W2Se3Te (space group P-3m1), P-3m1 order with 24% unlike pairs
functional: HSE06@PBE
calculated band gap: 0.9 eV

rhombohedral LiInPI (space group R3m, #160)
functional: HSE06@PBE
calculated band gap: 1.2 eV

SnPt2S2Te3Se, free-standing 2D crystal, +2.4% uniaxial strain along a shortest lattice vector
functional: PBE0@PBE
calculated band gap: 2.3 eV

cubic PbTiO3 (space group Pm-3m, #221)
functional: PBE+U
calculated band gap: 2.2 eV

rhombohedral ZnGeN2 (space group R3m, #160)
functional: HSE06
calculated band gap: 0.4 eV
measured: ZnGeN2 (beta-NaFeO2-type orthorhombic, Pna21): band gap = 3.4 eV (powder, UV-vis diffuse reflectance)

antifluorite Rb2Se, +2.4% biaxial strain in the (110) plane
functional: PBE0@PBE
calculated band gap: 3.2 eV

monoclinic Ga2AlBP4 (space group Pm, #6), -3% biaxial strain in the (001) plane
functional: HSE06@PBE
calculated band gap: 0.9 eV

rhombohedral RbSbF6 (space group R-3, #148), +2.4% biaxial strain in the (10-10) plane
functional: AM05
calculated band gap: 4.4 eV

tetragonal BaPbSn2O6 (space group P4/mmm, #123), -3% uniaxial strain along [110], other dimensions held
functional: AM05
calculated band gap: 0.9 eV

tetragonal Ce2AuO4 (space group I4/mmm, #139)
functional: PBEsol
calculated band gap: 0.0 eV

trigonal Se, at 2 GPa
functional: HSE06@PBE
calculated band gap: 1.1 eV
measured: Se (P3121) at ambient pressure: band gap = 1.81 eV

TiSnS4 (space group P-6m2), on the lattice of WSnS4
functional: LDA
calculated band gap: 0.0 eV